DFT results

With WC, we obtain for PbSiO3 (Pm-3m, #221) ((111) biaxial strain, ε = -0.8%) an electron effective mass m* of 0.29 m₀. Calculations on PtCoFe2 (P-6m2, #187) with DFT-PBEsol yield a mean atomic volume of 12 A^3/atom. With CHGNet 0.3.0 (machine-learned potential), we obtain for AlScO3 (Pnma) a mean atomic volume of 11 A^3/atom. Experimentally, it has a volume of 9.30 Å³/atom (283 K, diffraction). With PBE+D3(BJ), we obtain for InSb (Pmmn, #59) (under uniaxial strain of -2.25% in the [100] direction) (remark: doubtful) a mean Fermi speed of 10.39 10⁵ m/s. Calculations on NiPdPt2Si4 (Pm, #6) with MACE-MPA-0 (machine-learned potential) yield a mean atomic volume of 14 A^3/atom. Calculations on AlB2N3 (Fmm2, #42) with rev-vdW-DF2 yield a hole eff. mass (directional harmonic avg.) of 1.109 m₀. With DFT-PBEsol, we obtain for AlGaCu2O4 (P-3m1, #164) (under uniaxial strain of -1% in the [11-20] direction) (remark: without LO-TO splitting) a highest Γ-point phonon frequency of 777 cm-1. Calculations on V3TaC4 (Cmmm, #65) with DFT-PBEsol yield an average DOS within approximately ±0.2 eV of the Fermi level of 0.495 states/eV per atom. Calculations on CrSi (F-43m, #216) with SCAN (remark: doubtful: it includes the strain energy of another functional's geometry) yield a relative energy E_rel (reference: P213 structure) of 1238 meV per atom. Calculations on Cd2Sn2Se3Te (P4/mmm, #123) with PET-OMAD-S (machine-learned potential) yield a bulk modulus of 54 GPa. Calculations on VCoSi (F-43m) with DFT-PBE yield a hole eff. mass (directional harmonic avg.) of 0.697 m₀. Calculations on Pd2Si (Fm-3m, #225) ((001) biaxial strain, ε = +1%) with DFT-PBE yield a softest optical mode frequency at q = 0 (negative if unstable) of 172.9 cm-1.